First-principles data

[LAK] WC-type niobium(III) nitride: mean atomic volume = 11.4 Å3/atom; vs experimental value: volume 10.44 Å³/atom (diffraction)
[BKS (force field)] alpha-cristobalite silicon(IV) oxide (P41212, No. 92): mean atomic volume = 13.2 Å3/atom; vs experimental value: volume 14.36 Å³/atom (301 K, diffraction)